EV93 predicts that NiGdSb2 (No. 129) has a D(E) averaged from about 0.2 eV below to about 0.2 eV above EF of 0.635 states/eV per atom, a spin polarization near the Fermi level of -11.61 % and a largest on-site spin moment of 6.765 Bohr magnetons.
GGA-PBEsol gives TiRuSi (Pnma) (-1.5% biaxial strain in the (001) plane) a computed energy band gap of 0.0 eV.
r²SCAN gives Nb4Ta2As3N3 (No. 8) an atomic volume of 14 Å³ per atom.
GGA-PBEsol predicts that Sn5AuCo4 (No. 123) has a heat of formation of 0.1 eV per atom.
GGA-PBEsol gives Ba2YNbO6 (Fm-3m) (+0.5% uniaxial strain along [111]) an energy relative to the unstrained structure of 0.184 meV atom⁻¹ and a stress along the uniaxial loading direction (positive for tension) of 0.852 GPa.
HSE06+D3 predicts that C10H8BrNO2S (No. 2) has a computed energy band gap of 4.6 eV.
HSEsol gives TaMnAl2 (P4/mmm) (remark: doubtful: it relaxed to a cell whose proportions differ from the given one's by over 8%) a min. optical phonon freq. at Γ (imag. as negative) of 124.3 cm^-1.
GFN1-xTB (tight binding) predicts that GeC (No. 156) (P = 10 GPa) has an atomic volume of 12 Å³ per atom.
PET-OMat-S (machine-learned potential) predicts that Sn6Cu3Ag2Pd (No. 156) has a bulk modulus K of 66 GPa.
PBEsol+DMFT predicts that Co2PtFe8 (C2/m) has a largest persistent d-electron local moment in the paramagnet of 2.352 Bohr magnetons and a maximum short-time (τ = 0) d-shell moment of 2.648 Bohr magnetons.
vdW-DF3-opt1 gives pyrite-type SiO2 a bulk modulus K of 325 GPa. In the lab, SiO2 (rutile type, P42/mnm) shows a bulk modulus of 306 GPa (single crystal, Brillouin scattering).
r²SCAN gives Mg5Pd4Pt (P4/mmm) (+2.25% shear strain between [100] and [001]) an average nearest-neighbour interatomic distance of 2.705 Å, a shortest Pd–neighbor distance in the first coordination shell of 2.703 Å and a maximum first-shell bond length around palladium of 3.374 Å.
r²SCAN gives Co6TiSi5 (No. 65) (P = 1.5 GPa) a D(E) averaged from about 0.4 eV below to about 0.4 eV above EF of 0.368 states/eV per atom, a spin polarization near the Fermi level of 21.99 % and a largest on-site spin moment of 1.103 Bohr magnetons.
SevenNet-l3i5 (machine-learned potential) gives Al2NiLu (No. 63) a heat of formation of -0.7 eV per atom.
r²SCAN predicts that cubic Heusler Mn3Ge (No. 225) has a magnetization M of 1.8 μB/atom. In the lab, Mn3Ge (D0_22, I4/mmm) shows a saturation moment per atom of 0.23 μB (298 K, composition Mn3.4Ge).
rev-vdW-DF2 gives Sn2MgCl6 (No. 12) a heat of formation of -1.5 eV per atom.
GGA-PBEsol gives GaInY4N2 (No. 187) a min. optical phonon freq. at Γ (imag. as negative) of 53.89 cm^-1.
HSE gives Al3Ir2Fe (No. 123) a largest on-site spin moment of 0.076 Bohr magnetons.
r²SCAN+D4 gives CSe2 (No. 136) (P = 2 GPa) a CBM effective mass of 0.72 m_e.
PBEsol+SOC gives PbCN2 (No. 194) a computed energy band gap of 0.5 eV.
WC gives γ′-Co3Ti a magnetization M of 0.6 μB/atom.
TM predicts that cubic perovskite NpBaO3 has a magnetization M of 0.6 μB/atom.
r²SCAN predicts that W5Ge3 (No. 140) (-3% biaxial strain in (001), no Poisson relaxation) has a computed energy band gap of 0.0 eV.
GGA-PBEsol gives HfLaNO2 (No. 24) (P = 2.5 GPa) an enthalpy with the Pmma phase taken as zero of -125.2 meV atom⁻¹.
r²SCAN predicts that Si24H56BiI9N4 (No. 2) has a Debye temperature ΘD from the average sound velocity of 112.6 K.
GGA-PBEsol gives GaZnNi4N2 (No. 187) an atomic volume of 10 Å³ per atom.
HSE12s+SOC gives Zr3HfSb2P2 (No. 156) (under biaxial strain of -0.5% in the (10-10) plane) a computed energy band gap of 0.0 eV.
PET-OMat-S (machine-learned potential) gives Al2Cu2CoRu (No. 42) (remark: doubtful: it relaxed to a cell whose proportions differ from the given one's by over 8%) a min. optical phonon freq. at Γ (imag. as negative) of -63.45 cm^-1.
PET-OMAD-S (machine-learned potential) gives Zn5S2Se2Te (No. 2) an atomic volume of 18 Å³ per atom.
PET-OMat-S (machine-learned potential) predicts that Al2PdFe2B2 (No. 65) (-2.4% biaxial strain in (001), no Poisson relaxation) has an energy relative to the unstrained structure of 17.60 meV atom⁻¹ and an average in-plane stress (tensile positive) of -11.84 GPa.
GGA-PBEsol predicts that InGaAl3P5 (R3m) (+2.4% biaxial strain in the (0001) plane) has a hole effective mass (harmonic mean over directions) of 0.305 m_e, an energy relative to the unstrained structure of 12.70 meV atom⁻¹ and an average in-plane stress (tensile positive) of 3.891 GPa.
r²SCAN gives UCs2S4 (No. 139) a CBM effective mass of 0.99 m_e.